With r2SCAN, we obtain for monoclinic intermetallic MnCoPd2Ni2 [P2/m, no. 10] (+1.5% strain along [010], no Poisson relaxation) a magnetic moment of 1.3 μB per atom.
With r2SCAN+D4, we obtain for Au2Al2C3 [R3m] a density of states within about 0.2 eV of the Fermi level of 0.393 states/eV per atom.
With PET-OMat-S (machine-learned potential), we obtain for MgZnPbVO6 [R3] a lowest optical phonon at the zone centre (negative if imaginary) of 65.22 cm⁻¹.
Calculations on trigonal Hf2SnS4Se2 [P-3m1, no. 164] with SevenNet-0+D3(BJ) (machine-learned potential) yield a volume of 23 Å³ per atom.
With PBEsol, we obtain for monoclinic francium copper silver phosphide Fr3CuAg2P2 [C2/m, no. 12] a transverse speed of sound in a polycrystal of 1.074 km/s and an elastic Debye temperature of 114.9 K.
With r2SCAN, we obtain for monoclinic Bi2Se2Te [Pm, no. 6] a calculated band gap of 0.7 eV. Experimentally, Bi2Se2Te (alloy, R-3m) has a band gap of 0.25 eV (ARPES at 10-80 K).
Calculations on GaB2P2Sb [P3m1] with WC+SOC (remark: doubtful: the gap is so narrow that the bands may be crossed or inverted) yield a calculated band gap of 0.1 eV.
Calculations on tetragonal Ag2MnGeSe4 [I-42m, no. 121] with r2SCAN yield a bulk modulus of 54 GPa.
With r2SCAN+rVV10, we obtain for tetragonal intermetallic Ti3NbFe2 [P4/mmm, no. 123] a density of states within about 0.2 eV of the Fermi level of 0.524 states/eV per atom.
With r2SCAN, we obtain for cubic calcium cadmium nitride Ca6Cd2N [Fm-3m, no. 225] a formation energy of -0.5 eV per atom.
Calculations on tetragonal intermetallic Li8In [I4/mmm, no. 139] with PET-OMat-S (machine-learned potential) (remark: doubtful: it relaxed to a cell whose proportions differ from the given one's by over 8%) yield a lowest optical phonon at the zone centre (negative if imaginary) of 122.5 cm⁻¹.
Calculations on cubic lead niobium iridium oxide Pb2NbIrO6 [Fm-3m, no. 225] (fixed Ba2NbIrO6 cell) with HSE06 (remark: doubtful) yield a hole mass (harmonic mean over directions) of 1.698 m_e.
With MACE-MPA-0 (machine-learned potential), we obtain for cubic La6C2BiSb [Fm-3m, no. 225] a volume of 27 Å³ per atom.
Calculations on rhombohedral manganese tin oxide MnSn3O8 [R-3m, no. 166] with rev-vdW-DF2 yield a calculated band gap of 1.5 eV.
Calculations on WNb [Cmmm] with SCAN (remark: doubtful: it includes the strain energy of another functional's geometry) yield an energy relative to the Cmme structure of -12.62 meV/atom.
Calculations on monoclinic titanium tantalum silicide Ti2Ta3Si4 [P2_1/c, no. 14] with r2SCAN yield a density of 8.891 g/cm³, a mean distance to the nearest neighbour of 2.520 Å, a lattice constant a of 6.732 Å, a lattice constant b of 6.754 Å, a lattice constant c of 6.538 Å and a β of the conventional cell of 109.3 °.
Calculations on orthorhombic carbon disulfide (CS2) [Cmce, no. 64] (under an applied pressure of 2 GPa) with r2SCAN+D3(BJ) yield a volume of 22 Å³ per atom.
Calculations on monoclinic intermetallic CrCo2 [Cm, no. 8] (under an applied pressure of 12 GPa) with PBEsol yield a volume of 10 Å³ per atom.
With LDA, we obtain for orthorhombic intermetallic Zr2Ag [Cmmm, no. 65] (fixed Ti2Ag cell) a density of states within about 0.2 eV of the Fermi level of 1.309 states/eV per atom.
With BEEF-vdW, we obtain for monoclinic strontium superoxide (SrO4) [P2/m, no. 10] (remark: doubtful: a missing or small moment may come from starting with too little spin, or none) a calculated band gap of 0.0 eV.
With MS-B86bl, we obtain for MoSi2-type Cr2Al (-1% [100] uniaxial strain) a density of states within about 0.2 eV of the Fermi level of 0.758 states/eV per atom and a mean Fermi velocity of 3.102 10⁵ m/s.
With HSE06+D3, we obtain for C18H16Cl2N4O2Se2 [P-1] a calculated smallest direct gap of 3.119 eV and a hole mass (harmonic mean over directions) of 5.029 m_e.
With PET-OMAD-S (machine-learned potential), we obtain for Ta3Zr2Fe2 [C2/m] (+2.4% biaxial strain in the (001) plane, other dimensions held) an energy relative to the unstrained cell of 19.12 meV/atom and a mean in-plane stress, positive in tension of 7.167 GPa.
With vdW-DF, we obtain for trigonal vanadium tin platinum sulfide VSn2PtS8 [P-3m1, no. 164] (treated as non-magnetic) (remark: doubtful: it includes the strain energy of another functional's geometry) an energy relative to the ferromagnetic start of 254.1 meV per V atom.
With r2SCAN+D3(BJ)-ATM, we obtain for triclinic C14H14Cl2N2OZn [P-1, no. 2] a volume of 11 Å³ per atom. As measured, it has a volume of 11.29 Å³/atom (293 K, diffraction).
Calculations on MgScAlTe4 [I-4] (+1% uniaxial strain along [110], other dimensions held) with PBEsol yield an energy relative to the unstrained cell of 0.430 meV/atom and a uniaxial stress, positive in tension of 0.437 GPa.
With HSE06, we obtain for tetragonal MgSbAlTe4 [I-4, no. 82] a volume of 35 Å³ per atom.
Calculations on tetragonal HgZn4SSe4 [I-4m2, no. 119] with Stillinger-Weber (force field) yield a lowest optical phonon at the zone centre (negative if imaginary) of 47.46 cm⁻¹.
Calculations on MnFe3Pd3Ni [Pmm2] (at 2 GPa) with r2SCAN yield a longest distance from Fe to its first shell of neighbours of 2.854 Å and a change in volume of -1.115 %.
With LAK, we obtain for orthorhombic LiNaBi2Ti4O12 [Amm2, no. 38] (remark: doubtful: it includes the strain energy of another functional's geometry) a formation energy of -2.7 eV per atom.
With MACE-MPA-0 (machine-learned potential), we obtain for rhombohedral titanium manganese oxide TiMnO3 [R3c, no. 161] a volume of 11 Å³ per atom. In experiments on TiMnO3 (R-3), the volume is 10.89 Å³/atom (diffraction).
With PBEsol, we obtain for orthorhombic intermetallic Ca2Zn4AlGa3 [C222, no. 21] (fixed Ca2Zn4AlSn3 cell) a mean distance to the nearest neighbour of 2.753 Å and a mean distance from the Ga site to its 8 nearest neighbours of 2.881 Å.